DFT results

- W2Se3O, sheet: DFT (PBEsol) computed smallest direct gap 1.965 eV
- Cs4SnS4 (#215): DFT (PBEsol) (remark: doubtful) hole mass (harmonic mean over directions) 2.470 m_e
- AgSbSSe (#160): DFT (PBE) (remark: doubtful) electron effective mass 0.60 electron masses
- rutile GeO2 (#136), +2% (100) biaxial strain, out-of-plane dimension fixed: GW (G₀W₀@PBE) computed band gap 2.26 eV; vs experimental value: unstrained GeO2 (rutile, P42/mnm): band gap = 4.68 eV
- HfAu2 (#139), at p = 8 GPa: DFT (PBEsol) change in volume -4.010 %
- V3SeI7 (#186), at p = 2 GPa: DFT (PBEsol) computed smallest direct gap 0.170 eV
- ordered InGa0.5Al0.5S3 (#8), +3% isotropic strain within the (010) plane: DFT (PBEsol) hole mass (harmonic mean over directions) 0.706 m_e, energy relative to the unstrained cell 7.944 meV/atom, mean in-plane stress, positive in tension 2.021 GPa
- Rb3TiF7 (#127): PET-OMAD-S (machine-learned potential) volume 17.6 Å³ per atom; vs experimental value: volume = 18.28 Å³/atom (diffraction)
- B2SbAs (#115): DFT (PBE) hole mass (harmonic mean over directions) 0.217 m_e
- Li2CaTa2O7 (#139), constrained to the Li2SrTa2O7 lattice: DFT (PBE) computed band gap 2.18 eV
- In2AlGaP3As (Pmm2), at 2 GPa: r2SCAN meta-GGA static dielectric constant 11.6
- Sc4In3N7 (#160): WC formation energy -1.32 eV per atom